Calculated properties

Crystal  Space group  Case  Functional  Remark  Result  experiment
Bi₂Te₂S  R3m, no. 160  -  LDA  -  calculated direct gap Eg,dir 0.506 eV  Bi2Te2S (R-3m): band gap 0.22 eV (polycrystal, from the Seebeck coefficient against temperature)
AgInB4C4  P2/m  -  PET-MAD-S 1.6 (machine-learned potential)  -  K0 139 GPa  -
GeSi₂O₆  C2, no. 5  uniaxial [100] strain of +2.4%  LDA  -  elastic strain energy 1.371 meV atom⁻¹; uniaxial normal stress (compression negative) 1.533 GPa  -
HFeS₂  Cmcm, no. 63  -  LDA  doubtful  formation energy from the elements -0.46 eV/atom  -
PdNi7Si8  Pm  -0.5% biaxial strain in the (010) plane  MACE-MPA-0 (machine-learned potential)  -  volume per atom 12.4 A^3/atom  -
IrCoNi2Si8  Cm  -  SevenNet-0 (machine-learned potential)  without LO-TO splitting  highest Γ-point phonon frequency 362 cm⁻¹  -
Ag₅FBr₄  I4/mmm, no. 139  -  SevenNet-0 (machine-learned potential)  -  formation energy from the elements -0.52 eV/atom  -
MoW₂TaS₈  Pmm2, no. 25  -  r²SCAN+rVV10  -  volume per atom 18.4 A^3/atom  -
Bi₄Pt₄Hf₂SrBa  R3m, no. 160  -  PBE  doubtful: it includes the strain energy of another functional's geometry  formation energy from the elements -0.71 eV/atom  -
pyrite platinum diphosphide  -  +1.5% equibiaxial strain in (001)  r2SCAN  doubtful  harmonic mean of the directional hole effective masses 0.226 m₀  -
HfGa₄O₈  C2/m, no. 12  -  MACE-MPA-0 (machine-learned potential)  without LO-TO splitting  highest Γ-point phonon frequency 749 cm⁻¹  -
MgGeN2  P3m1  +3% uniaxial strain along [0001], other dimensions held  r2SCAN  -  wavenumber of the lowest-lying optical phonon at the Brillouin zone centre (negative if imaginary) 164.8 cm⁻¹  -
InB₂N₂P  P3m1, no. 156  -  PBE0  -  calculated VBM–CBM gap 1.96 eV  -
Zn₂SrGe₂  I4/mmm, no. 139  at 0.5 GPa  MACE-MPA-0 (machine-learned potential)  -  volume per atom 20.7 A^3/atom  -
gallium monosulfide  P6₃/mmc, no. 194  initially wurtzite  MS2  -  density of states within about 0.2 eV of the Fermi energy 0.346 states/eV per atom; average electron speed at the Fermi level 6.797 10⁵ m/s  -
NiAgCu2  R-3m  -  EAM (force field)  -  elastic constant C44 27.22 GPa; Poisson's ratio (Voigt–Reuss–Hill average) 0.382; polycrystalline longitudinal sound velocity 4.107 km/s; shear sound speed (polycrystalline) 1.793 km/s; Debye temperature from elastic constants 254.1 K  -